DFT results

PBE run on hexagonal titanium molybdenum nitride (TiMoN2) (P63/mmc, No. 194) finished: atomic volume = 9.9 Å³ per atom
PET-OMat-S (machine-learned potential) run on trigonal Ga3N2P (P3m1, No. 156) finished: atomic volume = 14.5 Å³ per atom
LDA run on trigonal CdZnSSe (P3m1, No. 156) finished: atomic volume = 22.9 Å³ per atom
PBEsol run on trigonal Nb2Mo2CP3 (P3m1, No. 156) finished: atomic volume = 13.7 Å³ per atom
PBE run on rhombohedral intermetallic AgCu4CoSn2 (R3m, No. 160) finished: atomic volume = 15.2 Å³ per atom
PBEsol run on cubic intermetallic PtInSn (F-43m, No. 216), uniaxial [001] strain of +1.2% finished: atomic volume = 22.0 Å³ per atom
PBE+D3(BJ) run on hexagonal ScIn2P2As (P-6m2, No. 187), pressure: 3 GPa finished: atomic volume = 25.0 Å³ per atom
PBE run on tetragonal Li3AgCl3Br (I4mm, No. 107), uniaxial [110] strain of -1% finished: atomic volume = 20.4 Å³ per atom
PBEsol run on dolomite CaMgC2O6 (R-3, No. 148) finished: atomic volume = 10.6 Å³ per atom; vs experimental value: volume = 10.69 Å³/atom (diffraction)
rigid-ion Morse (force field) run on monoclinic Sn2GeSiO8 (P2/m, No. 10), +3% (001) biaxial strain finished: atomic volume = 10.7 Å³ per atom
PBEsol run on rock-salt InN finished: atomic volume = 12.6 Å³ per atom; vs experimental value: InN (P63mc): volume = 15.39 Å³/atom (diffraction)
r²SCAN run on hexagonal Li2CO3 (P63/mcm, No. 193) finished: atomic volume = 8.0 Å³ per atom; vs experimental value: Li2CO3 (C2/c): volume = 9.74 Å³/atom (diffraction)